Simulation summary

Cu2ZnSiTe4 (space group I-4), temperature: 600, bands: hse06, doping: 19 by r²SCAN's bands fitted to HSE06's (with spin-orbit coupling) -> band gap of the bands used, in HSE06 with spin-orbit coupling, negative for an overlap 1.23 eV
Ga5 Mg2 (space group I4/mmm) by r²SCAN with the coupling to phonons -> Sommerfeld coefficient γ in r2SCAN 4.67 mJ/(mol K²)
Sc6O5 (space group C2/m), (131) surface by r2SCAN -> surface energy 1.1 J/m2
Al1 In2 N3 (space group Cmc21) by r2SCAN -> mean electron mass 0.17 m_e
Au2 Nd4 O9 (space group Pbcn), spin-unpolarized by r2SCAN -> volume 15 Å³/atom; vs experimental value: Au2 Nd4 O9 (Pbcn): volume = 14.69 Å³/atom (diffraction)
Na2PtS2 (space group Cmc21) by HSE06+D3 -> theoretical band gap 2.3 eV
Ba2IrGe (space group R3m) by r²SCAN+rVV10 -> shear modulus 6 GPa, Young's modulus 17 GPa
O1 Te1 Th1 (space group P4/nmm) by r²SCAN+rVV10 -> volume 22 Å³/atom; vs experimental value: volume = 21.47 Å³/atom (diffraction)
Mg2 O8 Sn3 (space group P63mc) by Boltzmann equation in r²SCAN+U -> share of the lattice thermal conductivity that is tunnelling between modes in r2SCAN+U at 300 K 3.18 %, ratio of the best direction's lattice thermal conductivity to the worst's at 300 K by the Boltzmann equation in r2SCAN+U 1.95, lattice thermal conductivity in its worst direction at 300 K by the Boltzmann equation in r2SCAN+U 7.28 W/(m K), mean width of the phonons, as a share of their frequency, in r2SCAN+U at 300 K 1.3 %, mean lattice thermal conductivity at 300 K by the Boltzmann equation in r2SCAN+U 11.91 W/(m K)
Ge2 K1 N3 (space group Cmc21) by HSE06 -> theoretical least direct gap 3.29 eV, density 4.81 g/cm³, energy above competing phases -43 meV/atom
B1 Be1 Mo2 (space group Amm2) by r2SCAN -> phonon-limited resistivity at 300 K along the best direction in r2SCAN, with any correction for spin-orbit coupling 12.32 μΩ cm
Ag2NiF6 (space group P21/c) by HSE06 -> theoretical band gap 1.1 eV
HfBeBi (space group P4/nmm) by r²SCAN+rVV10 -> density 10.89 g/cm³, energy above competing phases 618 meV/atom, cohesive energy 4.04 eV/atom, states at Fermi level 0.49 per eV per atom
Cu2CdSiTe4 (space group Pmn21) by at 0 K, r²SCAN+rVV10 -> largest clamped Pockels coefficient r 5.05 pm/V, clamped n³r in the best direction 164.2 pm/V, largest clamped n³r over the permittivity along the field 13.86 pm/V
Ga2 Mg1 Sc2 (space group P4/mbm) by r2SCAN -> plasma energy in r2SCAN 3.50 eV, resistivity at 300 K of a square wire 8 nm wide in r2SCAN 37.4 μΩ cm, phonon-limited resistivity at 77 K by Ziman's formula in r2SCAN 6.05 μΩ cm, Drude lifetime of the electrons at 300 K in r2SCAN 9.7 fs, rise of the phonon-limited resistivity with temperature at 300 K in r2SCAN 0.365 % per K, ratio of the highest to the lowest resistivity by direction 1.67
In3 Sb3 Ti10 (space group P-62m) by r2SCAN -> energy of formation -0.4 eV/atom
Cu2CdSnTeS3 (space group Cm) by r2SCAN -> density 5.21 g/cm³, energy above competing phases 39 meV/atom, cohesive energy 3.33 eV/atom
Pd1 Se1 Te1 (space group P-3m1) by rev-vdW-DF2 -> volume 22 Å³/atom
Ge1 N1 Sr1 (space group P4/nmm) by r²SCAN+rVV10 -> highest vibration at Γ, without the longitudinal shift 740 cm⁻¹
HfCuSiAs (space group P4/nmm), (112) surface by r2SCAN -> surface energy 1.4 J/m2
Ba1 Ga2 O4 (space group P21/m) by HSE06 -> theoretical band gap 4.9 eV
ordered RuSe0.5S1.5 (space group P21) by perturbation theory (r²SCAN) -> electronic permittivity, as AMSET was given it 14.9
Mn7 Pd9 (space group I4/mmm) by r2SCAN -> bulk modulus 146 GPa
As3 In4 S1(001) slab (space group I-42m) by r²SCAN+rVV10 -> surface energy 0.6 J/m2
Cr2 Mn1 Se4(20-1) slab (space group C2/m) by r2SCAN -> surface energy 0.4 J/m2
Zn2SiO4 (space group I-42d) by r²SCAN+rVV10 -> lattice thermal conductivity along a at 300 K by the Boltzmann equation in r2SCAN 9.70 W/(m K), lattice thermal conductivity along b at 300 K by the Boltzmann equation in r2SCAN 9.70 W/(m K), lattice thermal conductivity along c at 300 K by the Boltzmann equation in r2SCAN 10.63 W/(m K), free path beyond which half of the heat is carried at 300 K by the Boltzmann equation in r2SCAN 70.8 nm, mean lattice thermal conductivity with one isotope of each element at 300 K by the Boltzmann equation in r2SCAN 10.25 W/(m K), share of the heat-carrying phonons' scattering that is by four-phonon collisions at 300 K by the Boltzmann equation in r2SCAN 7.1 %
Cr3 Ir1 N1 (space group Pm-3m) by r2SCAN -> density 10.29 g/cm³, energy above competing phases 94 meV/atom, cohesive energy 4.83 eV/atom, states at Fermi level 0.59 per eV per atom
As1 Rh1 S1 (space group P213) by r2SCAN -> density 7.11 g/cm³, energy above competing phases 7 meV/atom, cohesive energy 4.48 eV/atom; vs experimental value: As1 Rh1 S1 (pyrite-type derivative): density = 7.22 g/cm³ (298 K, X-ray density)
O4 Tl3 (space group Fd-3m) by PBEsol -> density 10.02 g/cm³, energy above competing phases 18 meV/atom, states at Fermi level 0.24 per eV per atom
Ag2 Hg1 S2 Se2 Si1(20-1) slab (space group C2) by r2SCAN (remark: perhaps lowered by a distortion) -> surface energy 0.3 J/m2
Ca1 La2 O12 Sr2 Zr3 (space group P1) by Boltzmann equation in r²SCAN -> share of the lattice thermal conductivity that is tunnelling between modes at 300 K by the Boltzmann equation in r2SCAN 37.83 %, ratio of the best direction's lattice thermal conductivity to the worst's at 300 K by the Boltzmann equation in r2SCAN 1.08, lattice thermal conductivity in its worst direction at 300 K by the Boltzmann equation in r2SCAN 1.63 W/(m K), mean width of the phonons, as a share of their frequency, at 300 K by the Boltzmann equation in r2SCAN 5.06 %, mean lattice thermal conductivity in r2SCAN at 300 K 1.69 W/(m K)
Al2 Ga1 N3 (space group Cmc21), temperature: 600, bands: hse06, carriers: holes, doping: 19 by AMSET without the carriers' screening of phonons (r²SCAN's bands fitted to HSE06's, with spin-orbit coupling) -> mobility of holes at 600 K by AMSET 8 cm²/(V s), mobility of holes at 600 K by AMSET along the second-best axis 4 cm²/(V s), share of polar phonons in the pure crystal's scattering of holes at 600 K 86 %, rate at which polar phonons scatter holes in the pure crystal at 600 K 120.7 per ps, mobility with 10¹⁹ holes per cm³ at 600 K by AMSET 6 cm²/(V s), conductivity with 10¹⁹ holes per cm³ at 600 K by AMSET 9 S/cm